* warwickite-type MgScBO4: a hybrid's calculation of manganese's light (HSE06 ΔSCF on r2SCAN+U's structure, scaled to measurement) (remark: relaxed in a mixed state, so perhaps too high) Mn²⁺ photoluminescence (PL) energy 1.39 eV
* Sc2GeO5 (C2/c): DFT-r2SCAN compression modulus 154 GPa